{"compound": "CoPd", "space_group": "P3m1, No. 156", "method": "DFT (PBE)", "remark": "doubtful: it includes the strain energy of another functional's geometry", "ΔH_f [eV atom⁻¹]": 0.09}
{"compound": "ordered CuGa₀.₅Al₀.₅Se₂", "space_group": "I-4, No. 82", "system": "-0.5% axial strain in the [001] direction", "method": "DFT (PBE)", "average volume per atom [Å^3/atom]": 22.5}
{"compound": "C₇Si₆Sn", "space_group": "R3m, No. 160", "system": "+1.2% axial strain in the [0001] direction", "method": "DFT (PBEsol)", "calculated E_g^dir [eV]": 2.055}
{"compound": "GeO₆Si₂", "space_group": "C2, No. 5", "system": "under biaxial strain of +1.6% in the (001) plane", "method": "B3LYP", "calculated bandgap [eV]": 6.99}
{"compound": "thortveitite (Sc2Si2O7)", "space_group": "C2/m", "system": "-2% biaxial strain in the (001) plane", "method": "rigid-ion Morse (force field)", "E_strain [meV per atom]": 7.145, "average in-plane normal stress (+ tensile, − compressive) [GPa]": -5.085}
{"compound": "AlGa₂O₆Sc", "space_group": "R3, No. 146", "system": "under biaxial strain of -2.25% in the (0001) plane", "method": "DFT-LDA", "E_strain [meV per atom]": 15.14, "average in-plane normal stress (+ tensile, − compressive) [GPa]": -11.46}
{"compound": "Al2AsSb", "space_group": "R3m", "system": "+0.8% biaxial strain in the (10-10) plane", "method": "DFT (PBE)", "remark": "without LO-TO splitting", "highest optical phonon frequency at Γ [cm⁻¹]": 340}
{"compound": "B1 lanthanum monosulfide", "method": "DFT (PBE)", "near-Fermi-level density of states (DOS, window half-width ≈ 0.2 eV) [states/eV per atom]": 0.578, "average electron speed at the Fermi level [10⁵ m/s]": 6.896, "VRH shear modulus G [GPa]": 40.81, "VRH Young's modulus [GPa]": 104.9, "elastic constant C11 [GPa]": 193.3, "elastic constant C12 [GPa]": 25.01}
{"compound": "O3-sodium cobalt oxide", "method": "DFT (PBE)", "density ρ [g/cm^3]": 4.903, "mean NN distance [Å]": 2.050, "lattice constant a [Å]": 2.927, "c-axis length [Å]": 15.60, "average distance from the Co site to its 6 nearest neighbors [Å]": 1.952, "measured": "a = 2.886, c = 15.587 Å (O3-type layered, 300 K, hexagonal setting, synchrotron powder XRD)"}
{"compound": "AlGaO₃", "space_group": "Cm, No. 8", "method": "PBE+D3(BJ)", "average electron effective mass [m₀]": 0.32}
{"compound": "ordered In₀.₂₅Sc₀.₇₅N", "space_group": "P4/mmm, No. 123", "system": "in the YSc₃N₄ lattice", "method": "PET-OMat-S (machine-learned potential)", "elastic constant C44 [GPa]": 130.3, "isotropic Poisson ratio (VRH)": 0.214, "polycrystalline P-wave velocity [km/s]": 7.713, "transverse acoustic velocity v_T in polycrystalline form [km/s]": 4.655, "elastic Debye temperature θ_D [K]": 661.8}
{"compound": "villiaumite (sodium fluoride)", "method": "revPBE", "average electron effective mass [m₀]": 0.58}
{"compound": "C₂MoSi", "space_group": "P3m1, No. 156", "system": "under biaxial strain of +2% in the (10-10) plane", "method": "PET-MAD-S 1.6 (machine-learned potential)", "wavenumber of the lowest-lying optical phonon at the Brillouin zone centre (negative if imaginary) [cm⁻¹]": 164.4}
{"compound": "ordered AlP₀.₅As₀.₅", "space_group": "R3m, No. 160", "system": "+3% axial strain in the [0001] direction", "method": "GW (G0W0@PBE)", "calculated E_g^dir [eV]": 2.831}
{"compound": "ordered Al₀.₂₅In₀.₅Ga₀.₂₅As", "space_group": "P-42m, No. 111", "system": "-0.8% axial strain in the [001] direction", "method": "DFT (PBEsol)", "remark": "doubtful: the gap is so narrow that the bands may be inverted", "reciprocal of the direction-averaged inverse hole effective mass [m₀]": 0.055}
{"compound": "GaRhZr₂", "space_group": "Pmmm, No. 47", "method": "PET-OMat-S (machine-learned potential)", "remark": "doubtful: it relaxed to a cell whose proportions differ from the given one's by over 8%; without LO-TO splitting", "highest optical phonon frequency at Γ [cm⁻¹]": 213}
{"compound": "Ag2SnCSiO7", "space_group": "P21/m", "method": "DFT (PBEsol)", "average volume per atom [Å^3/atom]": 13.3}
{"compound": "Ta3Nb2C5", "space_group": "C2/m", "method": "r2SCAN meta-GGA", "average volume per atom [Å^3/atom]": 11.2}
{"compound": "Ag₅CuSn₂", "space_group": "Pmm2, No. 25", "system": "-4.5% axial strain in the [100] direction", "method": "DFT (PBEsol)", "near-Fermi-level density of states (DOS, window half-width ≈ 0.2 eV) [states/eV per atom]": 0.283, "axial stress under uniaxial loading (tensile positive) [GPa]": -3.108}
{"compound": "potassium tantalate (KTaO₃)", "space_group": "Pm-3m, No. 221", "system": "under biaxial strain of +2.4% in the (111) plane", "method": "DFT (PBE)", "remark": "doubtful", "reciprocal of the direction-averaged inverse hole effective mass [m₀]": 1.571}
{"compound": "strontium lanthanum aluminate (SrLaAlO₄)", "space_group": "I4mm, No. 107", "method": "r2SCAN+rVV10", "remark": "doubtful: it includes the strain energy of another functional's geometry", "ΔH_f [eV atom⁻¹]": -3.57}
{"compound": "Ba2TiRuO6", "space_group": "P4/mmm", "system": "+1% biaxial strain in the (100) plane", "method": "DFT (PBE)", "c-axis length [Å]": 8.199, "density ρ [g/cm^3]": 6.506, "mean NN distance [Å]": 2.175, "shortest Ti–X distance (X in the first shell) [Å]": 1.992, "d_max from Ti to its first coordination shell [Å]": 2.030, "lattice strain perpendicular to the (100) planes [%]": -0.852}
{"compound": "CNbSiV", "space_group": "R3m, No. 160", "system": "in the TaNbCSi lattice", "method": "LAK", "near-Fermi-level density of states (DOS, window half-width ≈ 0.2 eV) [states/eV per atom]": 0.842, "average electron speed at the Fermi level [10⁵ m/s]": 3.650}
{"compound": "ordered CoGe₀.₅Si₀.₅", "space_group": "P2₁, No. 4", "method": "r2SCAN meta-GGA", "ΔH_f [eV atom⁻¹]": -0.24}